Tl3CuBrCl4 (C2/c) by r2SCAN+rVV10 (remark: the magnetic order is undecided) → largest site-resolved magnetic moment 0.51 μB, μ_0M 0.05 T, energy change from FM to the most stable non-FM ordering 0.5 meV per magnetic atom
Cs2CoVF6 (No. 51) by r2SCAN+U → volumetric mass density 4.46 g/cc, decomposition energy (negative if stable) 93 meV per atom
Gd3GaN (No. 221) by r2SCAN meta-GGA → bulk modulus B 88 GPa
BiS (C2/m) by r2SCAN+rVV10 → volumetric mass density 7.32 g/cc, decomposition energy (negative if stable) 132 meV per atom, E_coh per atom 3.06 eV/atom, DOS at the Fermi level 0.14 per eV per atom [measured: BiS (phase not stated): density 7.7 g/cm³]
KCuNiO3 (No. 15) by r2SCAN meta-GGA → cell volume per atom 13.7 Å³ per atom
CuAlCl4 (No. 152) by r2SCAN+rVV10 → volumetric mass density 2.65 g/cc, decomposition energy (negative if stable) 34 meV per atom, E_coh per atom 3.60 eV/atom
ZrFe4As2 (No. 136), double counting: fixed, kelvin: 600 by PBEsol+DMFT at 600 K with a fixed double counting → magnetic-ion PDOS normalized to the total DOS at the poorer DMFT gap edge (0 when the gap is absent or determined by a wide band) 0.0 %
Mn3Cr2O8 (P1) by r2SCAN meta-GGA → magnetic moment per atom 0.38 μB/atom
AgAuCl4 (No. 140) by DFT (PBE) → formation enthalpy -0.36 eV/atom
LaPuSn (No. 139) by DFT (PBE) → magnetic moment per atom 2.10 μB/atom
AgSbTe2 (R-3m) by HSEsol → cell volume per atom 27.2 Å³ per atom [measured: AgSbTe2 (P4/mmm): volume 27.91 Å³/atom (293 K, diffraction)]
TbHfN2F (No. 156) by r2SCAN meta-GGA → cell volume per atom 13.0 Å³ per atom